Q: What does PET-MAD-S 1.6 (machine-learned potential) give for ordered AlAs₀.₂₅Sb₀.₇₅ (P4̄m2, No. 115) (-1% strain applied along the [100] axis)?
A: The volume is 27.7 Å³/atom.

Task: estimate the vdW-DF-C09 result for GaPtTa (F4̄3m, No. 216).
Answer: volume 18.1 Å³/atom

Q: What does GGA-PBEsol give for Pb₂AcNaSe₂S₂ (Imm2, No. 44) (remark: doubtful)?
A: The mean electronic relative permittivity is 11.99 and the long-wavelength refractive index (mean over directions) is 3.463.

Q: What does r2SCAN+rVV10 give for Al₆PAs₅ (P4̄m2, No. 115) (at 4 GPa)?
A: The theoretical smallest direct gap is 1.651 eV.

Task: estimate the r2SCAN+SOC result for Mo₂W₂Nb₃ (R3̄m, No. 166).
Answer: density of states within about 0.2 eV of the Fermi level 0.516 states/eV per atom

Q: What does PET-OMAD-S (machine-learned potential) give for GaBaAs (P3m1, No. 156)?
A: The volume is 27.5 Å³/atom.

Task: estimate the r2SCAN+D3(BJ) result for ScBrI2 (Cm) (remark: doubtful).
Answer: hole mass (harmonic mean over directions) 2.003 m_e

Task: estimate the r²SCAN result for Sr2CaSnTe3Se (Pm).
Answer: static permittivity 19.6

Q: What does HSE give for Sr2BaAl (P4mm)?
A: The volume is 45.8 Å³/atom.

Q: What does mBEEF give for AuCs₄IBrCl (P2/m, No. 10)?
A: The mean electron mass is 0.74 m_e.

Q: What does r²SCAN give for ordered ZnSe₀.₅Te₀.₅ (R3̄m, No. 166)?
A: The density of states within about 0.2 eV of the Fermi level is 0.267 states/eV per atom and the mean Fermi velocity is 5.928 10⁵ m/s.

Task: estimate the r²SCAN result for V₂InLuO₈ (I4̄, No. 82).
Answer: volume 11.1 Å³/atom

Task: estimate the SCAN+rVV10 result for CN₆O (Pnma, No. 62).
Answer: theoretical smallest direct gap 4.104 eV

Task: estimate the PET-OMAD-S (machine-learned potential) result for CaIn2O4 (Cmcm).
Answer: lowest optical phonon at the zone centre (negative if imaginary) 48.61 cm⁻¹, mean lattice thermal conductivity at 300 K 5.035 W/(m K) and mean lattice thermal conductivity at 300 K with a single isotope of each element 5.047 W/(m K)

Q: What does GGA-PBEsol give for Hf₂OSe (R3m, No. 160)?
A: The bulk modulus is 164 GPa.

Q: What does MACE-MPA-0+D3(BJ) (machine-learned potential) give for RbCaSbBr6 (P312) (remark: without LO-TO splitting)?
A: The top optical phonon is 207 cm-1.

Q: What does PET-OMAD-S (machine-learned potential) give for CuTi₂B₂ (Cmmm, No. 65)?
A: The bulk modulus is 177 GPa.

Q: What does PET-OMat-S (machine-learned potential) give for In₂K₃Cl₅ (I4/mmm, No. 139)?
A: The lowest optical phonon at the zone centre (negative if imaginary) is 20.93 cm⁻¹.

Task: estimate the r²SCAN result for Ga₃V₂ (C2/m, No. 12) (keeping the V₂Al₃ lattice).
Answer: lowest optical phonon at the zone centre (negative if imaginary) 118.6 cm⁻¹

Q: What does GGA-PBEsol give for Ni₃Hf (Pm3̄m, No. 221)?
A: The energy of formation is -0.51 eV/atom.
Measurements on Ni3Hf (P63/mmc) find a formation enthalpy of -200 kJ/mol, or -0.52 eV per atom.

Q: What does DD-r2SCANH give for ordered BiSeI₀.₅Cl₀.₅ (Cm, No. 8)?
A: The theoretical band gap is 2.13 eV.

Task: estimate the rMS-RPBEl result for ZnIr₂Mo (P4/mmm, No. 123).
Answer: volume 14.2 Å³/atom

Q: What does TM give for PdPtHf₄ (P4/mmm, No. 123) (+2.4% strain applied along the [001] axis)?
A: The volume is 19.0 Å³/atom.

Q: What does r²SCAN give for Pb₂PtCaO₆ (Cmmm, No. 65) (at 2.5 GPa)?
A: The lowest optical phonon at the zone centre (negative if imaginary) is 73.06 cm⁻¹.

Q: What does GGA-PBEsol give for ordered In₀.₄Al₀.₆As₀.₆P₀.₄ (R3m, No. 160) (biaxial ε∥ = -1%, (0001) plane)?
A: The theoretical smallest direct gap is 1.326 eV.

Task: estimate the rSCAN result for KTlS (P3m1).
Answer: mean electron mass 0.30 m_e

Task: estimate the r²SCAN result for PtNiMo₂Ti₈ (I4/mmm, No. 139) (under biaxial strain of +1.5% in the (100) plane, other dimensions fixed).
Answer: density of states within about 0.4 eV of the Fermi level 1.307 states/eV per atom, energy relative to the unstrained cell 7.281 meV/atom and mean in-plane stress, positive in tension 4.713 GPa

Task: estimate the HISS+SOC result for Al₃AgNiPt (P4mm, No. 99).
Answer: theoretical band gap 0.00 eV

Task: estimate the r2SCAN+rVV10 result for NiSrTeO₆ (P312, No. 149) (biaxial ε∥ = +3.6%, (0001) plane).
Answer: volume 13.5 Å³/atom

Q: What does r²SCAN give for InIrBe₄ (F4̄3m, No. 216)?
A: The density is 8.879 g/cm³, the mean distance to the nearest neighbour is 2.362 Å, the lattice constant a is 6.355 Å and the mean distance from the In site to its 16 nearest neighbours is 2.666 Å.

Task: estimate the GGA-PBEsol result for ordered Hf₀.₂₅Zr₀.₇₅N (Pmmm, No. 47).
Answer: elastic Debye temperature 624.3 K

Q: What does optB88-vdW give for ordered HgS₀.₂₅Se₀.₂₅Te₀.₅ (I4̄2m, No. 121) (-1.2% strain applied along the [110] axis)?
A: The theoretical band gap is 0.00 eV.